According to PET-OMat-S (machine-learned potential), Cu replacing Ir (site 3 of 3) in orthorhombic Ca2Ir5B4 in Fmmm, No. 69 (1 in 15) has a ΔE_sub of 1.92 eV.

According to rVV10, a sheet of Hf2Ti2SnS10 in C2/m (1 layer) has an average electron effective mass of 0.52 mₑ.

At the GGA-PBEsol level, Te substituting for Se in Cd2SSe in P-4m2 (1 in 8) shows a ΔE_sub of 0.52 eV.

According to r²SCAN, a neutral vacancy on the P sublattice (site 4 of 6) in triclinic InGa4BP6 in P1, No. 1 (24-atom cell) has a largest displacement of a host atom of 0.762 Å.

According to HSE, the (0001) surface of NiCu2 in P-3m1 (12.2 Å film) (remark: doubtful: it includes the strain energy of another functional's geometry) has a specific surface energy of 1.37 J m⁻².

According to GGA-PBEsol, Ag2Ga4As2Se3S in C2 has an isotropic shear modulus μ (Hill approximation) of 24.38 GPa, a Hill-averaged Young's modulus of 64.87 GPa, a highest phonon frequency at q = 0 for the cell used in the calculation of 311.4 cm^-1, an E_mix (ref. AgGa2AsSe2 and AgGa2AsS2, both I-4m2) of -0.585 meV per atom, an isotropic Poisson ratio (VRH) of 0.331 and a speed of sound (longitudinal, polycrystalline) of 4.209 km/s.

According to AM05, the (110) facet of cubic TaO in Pm-3m, No. 221 (12.8 Å film) has a work function φ of 2.92 eV.

According to GGA-PBEsol, tetragonal TiW7 in P-4m2, No. 115 has an electronic density of states near the Fermi level (within about 0.4 eV) of 0.652 states/eV per atom.

At the r²SCAN level, a neutral vacancy on the B sublattice (site 1 of 2) in trigonal InAl3B2P6 in P3m1, No. 156 (36-atom cell, from the pure elements) shows a ΔEf of 1.78 eV.

According to HSE, the (010) facet of orthorhombic Sr4Ag in Fdd2, No. 43 (11.3 Å film) has an electronic density of states near the Fermi level (within about 0.2 eV) of 0.758 states/eV per atom.

At the r2SCAN+rVV10 level, the (100) facet of orthorhombic ScNiCu in Cmcm, No. 63 (5.9 Å film) shows a work function φ of 4.07 eV.

At the HISS level, the (0001) facet of rhombohedral MgZrO3 in R-3, No. 148 (9.4 Å film) shows a theoretical lowest direct bandgap of 6.537 eV.

According to r²SCAN, the (11-20) facet of trigonal CeAl2Ge2 in P-3m1, No. 164 (8.5 Å film) (remark: doubtful: it includes the strain energy of another functional's geometry) has a specific surface energy of 0.96 J m⁻².

According to PET-MAD-S 1.6 (machine-learned potential), a neutral interstitial Ar atom in tetragonal Hf12TiAl3 in P4/mmm, No. 123 (32-atom cell, from the pure elements) has a ΔEf of 6.44 eV.

At the GGA-PBEsol level, Zn substituting for B (next to 2 N) in B5N2P2As in I-4m2 (1 in 25) shows a theoretical maximum gap around the Fermi energy of 0.243 eV and a theoretical gap between the highest occupied and lowest unoccupied levels of 0.000 eV.

At the r²SCAN level, the (001) facet of tetragonal TaTi2O6 in P42/mnm, No. 136 (17.9 Å film) shows a highest spin moment of any atom of 0.487 Bohr magnetons.

At the GGA-PBEsol level, monoclinic SrTlO2Br in P21/m, No. 11 shows a Debye characteristic temperature from elastic data of 173.7 K.

At the r²SCAN level, the (10-10) facet of hexagonal RhAl2 in P-62m, No. 189 (6.1 Å film) shows a theoretical bandgap energy of 0.00 eV.

At the PET-OMat-S (machine-learned potential) level, spinel CuCr2Se4 shows a V/N of 20.1 Å³ per atom. When it is measured, the volume is 19.72 Å³/atom (293 K, diffraction).

According to GGA-PBEsol, C replacing As (site 2 of 2) in monoclinic In4P2AsSb in Cm, No. 8 (1 in 6) has a ΔE_sub of 2.81 eV.

According to N12, a (0001) film of Fe2Co3 (about 8 Å thick ({111} on the underlying cubic axes), with Ni for the outermost Co) has an electronic density of states near the Fermi level (within about 0.2 eV) of 0.906 states/eV per atom, a spin polarization near the Fermi level of -76.08 % and a highest spin moment of any atom of 2.686 Bohr magnetons.

According to optPBE-vdW, orthorhombic BaPdSe2 in Cmcm, No. 63 has a Debye characteristic temperature from elastic data of 184.0 K.

At the r²SCAN level, Mn substituting for Ge (site 1 of 5) in Ge7C in Pmm2 (1 in 56) shows an a of 3.787 Å, a b-axis length of 7.720 Å, a c of 5.394 Å, an average nearest-neighbor distance at the 4-coordinate dopant site of 2.451 Å and a relative change in mean atomic volume of -0.184 %.

According to r²SCAN, a thin film exposing the (11-20) face of GdB2 (about 8 Å thick) has a magnetic moment per atom of 2.46 μB per atom.